First-principles data

Experiment gives Mo3Te4 (R-3) a volume of 24.94 Å³/atom (293 K, diffraction). r2SCAN predicts that Mo₃Te₄ in No. 148 has a zero-point lattice expansion ΔV/V of 0.25 % of volume, a V(300 K) of 26.65 Å³ per atom, a ρ(300 K) of 7.11 g cm⁻³, a bulk modulus without zero-point or thermal effects of 37 GPa, a bulk modulus at 0 K of 36 GPa and a bulk modulus at 300 K of 35 GPa.
r2SCAN predicts that FeB-type YPt in No. 62 has a zero-point lattice expansion ΔV/V of 0.26 % of volume, a V(300 K) of 22.27 Å³ per atom, a ρ(300 K) of 10.59 g cm⁻³, a bulk modulus without zero-point or thermal effects of 108 GPa, a bulk modulus at 0 K of 108 GPa and a bulk modulus at 300 K of 105 GPa.
r2SCAN gives CaCo2Si2 in I4/mmm a zero-point lattice expansion ΔV/V of 0.61 % of volume, a V(300 K) of 14.94 Å³ per atom, a ρ(300 K) of 4.76 g cm⁻³, a bulk modulus without zero-point or thermal effects of 117 GPa, a bulk modulus at 0 K of 113 GPa and a bulk modulus at 300 K of 110 GPa.
r2SCAN predicts that CaRhIn in No. 62 has a zero-point lattice expansion ΔV/V of 0.39 % of volume, a V(300 K) of 22.07 Å³ per atom, a ρ(300 K) of 6.47 g cm⁻³, a bulk modulus without zero-point or thermal effects of 76 GPa, a bulk modulus at 0 K of 75 GPa and a bulk modulus at 300 K of 73 GPa.
Measurements on LaCrGe3 (P63/mmc) find a volume of 19.20 Å³/atom (295 K, diffraction). r2SCAN gives LaCrGe₃ in No. 194 a zero-point lattice expansion ΔV/V of 0.52 % of volume, a V(300 K) of 20.10 Å³ per atom, a ρ(300 K) of 6.76 g cm⁻³, a bulk modulus without zero-point or thermal effects of 75 GPa, a bulk modulus at 0 K of 73 GPa and a bulk modulus at 300 K of 70 GPa.
Experiment gives FeIr3 (Pm-3m) a density of 19.3 g/cm³ (chengdeite, X-ray density). r2SCAN predicts that FeIr₃ in No. 221 has a zero-point lattice expansion ΔV/V of 0.27 % of volume, a V(300 K) of 13.89 Å³ per atom, a ρ(300 K) of 18.90 g cm⁻³, a bulk modulus without zero-point or thermal effects of 304 GPa, a bulk modulus at 0 K of 300 GPa and a bulk modulus at 300 K of 294 GPa.
r2SCAN gives FeB-type zirconium monogermanide a zero-point lattice expansion ΔV/V of 0.38 % of volume, a V(300 K) of 18.98 Å³ per atom, a ρ(300 K) of 7.17 g cm⁻³, a bulk modulus without zero-point or thermal effects of 131 GPa, a bulk modulus at 0 K of 129 GPa and a bulk modulus at 300 K of 126 GPa.
In the lab, RuB (P-6m2) shows a bulk modulus of 261 GPa (powder). r2SCAN predicts that WC-type ruthenium monoboride has a zero-point lattice expansion ΔV/V of 0.62 % of volume, a V(300 K) of 10.14 Å³ per atom, a ρ(300 K) of 9.16 g cm⁻³, a bulk modulus without zero-point or thermal effects of 321 GPa, a bulk modulus at 0 K of 314 GPa and a bulk modulus at 300 K of 311 GPa.
In experiments on TiRh3 (Pm-3m), the volume is 13.96 Å³/atom (diffraction) and the density is 10.51 g/cm³. r2SCAN gives TiRh3 in Pm-3m a zero-point lattice expansion ΔV/V of 0.36 % of volume, a V(300 K) of 14.07 Å³ per atom, a ρ(300 K) of 10.52 g cm⁻³, a bulk modulus without zero-point or thermal effects of 251 GPa, a bulk modulus at 0 K of 247 GPa and a bulk modulus at 300 K of 242 GPa.
r2SCAN predicts that Fe₁₅Ir in No. 221 has a zero-point lattice expansion ΔV/V of 0.54 % of volume, a V(300 K) of 12.10 Å³ per atom, a ρ(300 K) of 8.83 g cm⁻³, a bulk modulus without zero-point or thermal effects of 186 GPa, a bulk modulus at 0 K of 182 GPa and a bulk modulus at 300 K of 176 GPa.
Measurements on PdP3 (Im-3) find a density of 5.787 g/cm³ (x-ray). r2SCAN predicts that PdP3 in Im-3 has a zero-point lattice expansion ΔV/V of 0.55 % of volume, a V(300 K) of 17.28 Å³ per atom, a ρ(300 K) of 4.79 g cm⁻³, a bulk modulus without zero-point or thermal effects of 116 GPa, a bulk modulus at 0 K of 113 GPa and a bulk modulus at 300 K of 111 GPa.
When TiAl3 (I4/mmm) is measured, the density is 3.4 g/cm³ and the bulk modulus is 97 GPa (ultrasonic pulse echo). r2SCAN predicts that L12 TiAl3 in Pm-3m has a zero-point lattice expansion ΔV/V of 0.70 % of volume, a V(300 K) of 15.68 Å³ per atom, a ρ(300 K) of 3.41 g cm⁻³, a bulk modulus without zero-point or thermal effects of 116 GPa, a bulk modulus at 0 K of 113 GPa and a bulk modulus at 300 K of 111 GPa.